Calculated properties

hcp Ag (space group P6_3/mmc) by r2SCAN -> volume 17.4 Å³/atom [experimental value: volume 17.81 Å³/atom (diffraction)]
Si4C3Ge (space group P6_3mc), -4.5% uniaxial strain along [0001] by PW91 -> volume 12.4 Å³/atom
Pb2BiTaO6 (space group Amm2) by PBEsol -> volume 16.6 Å³/atom
PdCuSn2 (space group P3m1) by PBE -> volume 19.9 Å³/atom
PbAl2ZrO6 (space group P4/mmm) by SCAN -> volume 10.1 Å³/atom
hexagonal NiS by LDA -> volume 12.3 Å³/atom [experimental value: volume 13.60 Å³/atom (diffraction)]
InGa5As6 (space group P3m1) by GFN1-xTB (tight binding) -> volume 24.2 Å³/atom
InAlS3 (space group P6_3/mmc) by SevenNet-0 (machine-learned potential) -> volume 21.2 Å³/atom
ScBi2FeO6 (space group R3), +1.2% uniaxial strain along [0001] by MACE-MPA-0 (machine-learned potential) -> volume 13.8 Å³/atom
wurtzite BeO (space group P6_3mc) by PBE -> volume 7.0 Å³/atom [experimental value: volume 6.90 Å³/atom (diffraction)]
ZrTiS4 (space group P-3m1), +2% biaxial strain in the (0001) plane by LDA -> volume 19.9 Å³/atom
As4SeO (space group Pc) by r2SCAN+D3(BJ) -> volume 20.3 Å³/atom
WVMo2O8 (space group Pmmm) by PBE -> volume 10.9 Å³/atom
InGa3O6 (space group Cm), -2.4% biaxial strain in the (100) plane by PBEsol -> volume 11.1 Å³/atom
Sr3AsBi (space group Pm-3m), at 4.5 GPa by PBEsol -> volume 34.7 Å³/atom
In3AlN2Sb2 (space group Pmm2) by PBEsol -> volume 21.9 Å³/atom
InGaPSb (space group R3m), +1.5% biaxial strain in the (0001) plane by PBE+D3(BJ) -> volume 27.9 Å³/atom
GaAl2B3As6 (space group P3m1) by PBEsol -> volume 17.9 Å³/atom
CoNi3Si8 (space group C2/m), -1% uniaxial strain along [010] by GFN1-xTB (tight binding) -> volume 14.5 Å³/atom
VBr2 (space group P-3m1) by PBE+D3(BJ) (remark: not the ground state) -> volume 24.9 Å³/atom
RuNiGeSi (space group Pm) by PBE -> volume 13.8 Å³/atom
Cd2ZnCl6 (space group P-3m1), +4.5% uniaxial strain along [11-20] by PET-MAD-S 1.6+D3(BJ) (machine-learned potential) -> volume 23.8 Å³/atom
Ta3PdSi4 (space group Pm) by MACE-MPA-0 (machine-learned potential) (remark: doubtful: it relaxed to a cell whose proportions differ from the given one's by over 8%) -> volume 15.1 Å³/atom
TaNb5N6 (space group R32) by PBE -> volume 10.9 Å³/atom